According to r2SCAN, Ru5Pt (P-6m2) (biaxially strained by +1.5% in the (0001) plane) has a volume of 14 Å³ per atom. Experiment gives unstrained MgTe (P63mc) a volume of 33.00 Å³/atom (diffraction). According to revPBE, wurtzite magnesium telluride (biaxially strained by -1% in the (0001) plane) has a volume of 35 Å³ per atom. According to SevenNet-0 (machine-learned potential), LuYIn4Ga2 (Pmm2) has a volume of 23 Å³ per atom. In the lab, GaP (F-43m) shows a volume of 20.24 Å³/atom (diffraction). According to r2SCAN+D3(BJ), zincblende gallium(III) phosphide has a volume of 20 Å³ per atom. At the SevenNet-0 (machine-learned potential) level, CdHgSTe (P4/mmm) (under 1.5 GPa) shows a volume of 25 Å³ per atom. According to AM05, SiSn (Cm) has a volume of 27 Å³ per atom. According to PBE+D3, AlGaPAs (Pmc21) has a volume of 22 Å³ per atom. At the SevenNet-0 (machine-learned potential) level, Ge2SeTe (Cm) shows a volume of 27 Å³ per atom. According to PBEsol, BNO4 (I-4) has a volume of 8 Å³ per atom. Experiment gives unstrained Sb (R-3m) a volume of 29.96 Å³/atom (4 K, diffraction). At the PBEsol level, A7 antimony (biaxially strained by -2% in the (0001) plane) shows a volume of 29 Å³ per atom. At the r2SCAN level, Mg2SnSiN4 (I-4) (+1.6% uniaxial strain along [001]) shows a volume of 12 Å³ per atom. According to rigid-ion Morse (force field), SrFe2TiO6 (R32) has a volume of 11 Å³ per atom.